First-principles data

r2SCAN+U run on Ba7CuRu16O48 (Cm) finished: calculated energy band gap = 0.39 eV
HSE06 hybrid DFT run on Ca16Mg7FeBi16 (P1) finished: calculated energy band gap = 0.97 eV
G0W0 with spin-orbit coupling run on rubidium tungstate (Rb2WO4) (C2/m) finished: calculated energy band gap = 7.40 eV
HSE06 hybrid DFT run on ZnAlPSe (R3m) finished: calculated energy band gap = 2.91 eV
HSE06 hybrid DFT run on Ba24Sc23InO60 (Pm) finished: calculated energy band gap = 4.18 eV
HSE06 hybrid DFT run on AgC4N3 (Ima2) finished: calculated energy band gap = 4.67 eV
HSE06 hybrid DFT run on α-NaFeO2-type KBiSe2 finished: calculated energy band gap = 1.71 eV [observed: band gap 1.09 eV (powder, diffuse reflectance)]
HSE06 hybrid DFT run on fergusonite dysprosium niobate (remark: 4f levels left out) finished: calculated energy band gap = 5.23 eV [observed: optical gap 4.93 eV (from a fit with excitons, not a Tauc plot, at room temperature, by diffuse reflectance, on a powder)]
DD-r2SCANH with spin-orbit coupling run on thorium titanate (ThTi2O6) (C2/c) finished: calculated energy band gap = 5.38 eV
HSE06 hybrid DFT run on SrGaP (Pnma) finished: calculated energy band gap = 0.00 eV
r2SCAN+rVV10 run on HfSn2 (P6_222) finished: calculated energy band gap = 0.00 eV
HSE06 hybrid DFT run on Cd5TeSe4 (R3m) finished: calculated energy band gap = 0.81 eV [observed: CdSe0.8Te0.2 (alloy, P63mc): band gap 1.56 eV (film, optical absorption)]